SrP6 (space group Pm-3m) was studied in DFT (PBEsol) (remark: without LO-TO splitting), where its maximum zone-center phonon frequency (no LO-TO splitting) equals 505 cm^-1. U2O2Te (space group I4/mmm) was studied in HISS (remark: doubtful), where its calculated band-gap energy equals 0.0 eV. Ta2Se3 (space group P2_1/m) (-1.5% biaxial strain in the (001) plane) was studied in optB86b-vdW, where its D(E) averaged from about 0.2 eV below to about 0.2 eV above EF equals 0.422 states/eV per atom. YSc2InN4 (space group Pmmm) was studied in PET-OMat-S (machine-learned potential), where its G_VRH equals 107.4 GPa, its VRH-averaged elastic modulus E equals 266.2 GPa, its Poisson's ratio νH in the Hill approximation equals 0.239, its polycrystalline longitudinal sound velocity equals 7.421 km s⁻¹, its shear sound speed (polycrystalline) equals 4.345 km s⁻¹ and its Debye temperature derived from elastic moduli equals 613.9 K. Within DFT (PBEsol), Mg2HgZnS4 (space group R3m) (R3m order with 40% unlike pairs) is found to have a V/N of 22 Å³/atom. WTi3O8 (space group Immm) (+2.4% biaxial strain in the (001) plane) was studied in DFT (PBEsol) (remark: doubtful), where its V/N equals 11 Å³/atom. K2CdTiO4 (space group I-4) (+1.12% shear strain between [001] and [110]) was studied in evGW0@PBEsol, where its calculated band-gap energy equals 4.8 eV. Within DFT (LDA), TiV3Pb2Ge2 (space group P3m1) is found to have a net magnetization of 0.0 μ_B/atom. MgV2O5 (space group Cmcm) (at 12 GPa) was studied in DFT (r2SCAN), where its distance from Mg to its farthest first-shell neighbor equals 2.155 Å and its volumetric strain equals -9.044 %. Within r2SCAN+rVV10, IrTe6Br3 (space group R-3c) (+1.5% uniaxial strain along [0001]) is found to have a cell length a of 14.73 Å, a cell length c of 9.992 Å, a density ρ of 6.352 g/cm3, a mean nearest-neighbor separation of 2.759 Å, a minimum first-shell coordination distance d_min of Ir of 2.682 Å and a distance from Ir to its farthest first-shell neighbor of 2.682 Å. In the lab, unstrained IrTe6Br3 (R-3c) shows a = 14.624, c = 9.848 Å (X-ray cell quoted from ICSD 423673). Within DFT (r2SCAN), elpasolite Cs2NaYbF6 is found to have a V/N of 18 Å³/atom. Within PET-OMat-S (machine-learned potential), CoNiV2Sb4 (space group P312) (remark: doubtful: it relaxed to a cell whose proportions differ from the given one's by over 8%) is found to have a shear sound speed (polycrystalline) of 2.569 km s⁻¹ and a Debye temperature derived from elastic moduli of 323.7 K. Ti2Ir3Ru3 (space group P-3m1) was studied in HSE12s+SOC, where its V/N equals 14 Å³/atom. CrBiTe2 (space group R-3m) was studied in PET-OMat-S (machine-learned potential), where its V/N equals 30 Å³/atom. Within PET-OMat-S (machine-learned potential), Cs4AuH3 (space group Fmmm) (Fmmm order) is found to have an energy relative to the ordered Pmmm structure of 1.404 meV per atom. Within BEEF-vdW, MnNiP (space group P4/nmm) is found to have a D(E) averaged from about 0.2 eV below to about 0.2 eV above EF of 0.507 states/eV per atom, a spin polarisation in the vicinity of the Fermi level of -69.40 %, a maximum local spin moment of 2.183 Bohr magnetons, a magnetocrystalline anisotropy K per atom (K > 0 for an easy axis) of -0.091 meV per atom, a K_MCA (> 0 for an easy axis) of -1.329 MJ/m³ and a μ_orb of the most magnetic element of 0.006 Bohr magnetons. Within hybrid DFT (HSE06), HfNi3 (space group Pmmn) is found to have a V/N of 13 Å³/atom. Within GW (G0W0@PBEsol), Hf4ZrS10 (space group C2/m) is found to have a calculated band-gap energy of 1.8 eV. Within HSE06@PBE, α-quartz SiO2 (space group P3221) is found to have a calculated minimum direct band gap of 7.969 eV. In experiments on SiO2 (P42/mnm), the optical gap is 8.75 eV (single crystal, 290 K, optical absorption threshold). FePd4Ni4 (space group I4/mmm) was studied in WC, where its calculated band-gap energy equals 0.0 eV. C8H2Cl4O4 (space group C2/m) (at 1.5 GPa) was studied in r2SCAN+rVV10, where its hole eff. mass (directional harmonic avg.) equals 3.680 m0. Sr2HgGe (space group Pm-3m) was studied in DFT (PBEsol), where its V/N equals 29 Å³/atom. Within DFT (r2SCAN), ordered GeSe0.5Te0.5 (space group Cm) (-1.5% biaxial strain in the (001) plane) is found to have a V/N of 25 Å³/atom. WAu4 (space group I4/m) (+2% uniaxial strain along [100]) was studied in DFT (r2SCAN) (remark: doubtful: the average over energy may be far from the value at the Fermi level itself, and can even change the other way), where its D(E) averaged from about 0.2 eV below to about 0.2 eV above EF equals 0.900 states/eV per atom. Lu2ScAlO6 (space group C2/m) (-1.5% uniaxial strain along [010]) was studied in DFT (r2SCAN), where its distance from Lu to its farthest first-shell neighbor equals 2.263 Å and its mean transverse normal strain equals 0.353 %. Within hybrid DFT (HSE06), CaIrO3-type MgGeO3 (-1% biaxial strain in the (001) plane) is found to have a calculated band-gap energy of 4.9 eV. Measurements on unstrained MgGeO3 (Pbca) find an optical gap of 5.68 eV (polycrystal, 295 K, diffuse reflectance). Within DFT (LDA), RuPt3Al4 (space group P4/mmm) is found to have a V/N of 14 Å³/atom. ordered Ta2.5Nb2.5Mn (space group Pmm2) (Pmm2 order with 52% unlike pairs) was studied in DFT (r2SCAN), where its formation energy equals 0.1 eV/atom. ZrAu3 (space group Pmmn) (+3% biaxial strain in the (010) plane, other dimensions held) was studied in DFT (PBEsol), where its D(E) averaged from about 0.2 eV below to about 0.2 eV above EF equals 0.533 states/eV per atom, its strain energy per atom equals 35.03 meV per atom and its average of the two in-plane principal stresses (tension taken as positive) equals 9.720 GPa. MnIn2SnO6 (space group R3) (+3% biaxial strain in the (10-10) plane) was studied in TPSS, where its net magnetization equals 0.5 μ_B/atom. Zr2Sn2FeCo (space group P42_12) was studied in PET-OMat-S (machine-learned potential), where its bulk modulus B0 equals 110 GPa. Within PET-OMat-S (machine-learned potential), MoPtAu (space group Cmmm) is found to have a V/N of 16 Å³/atom.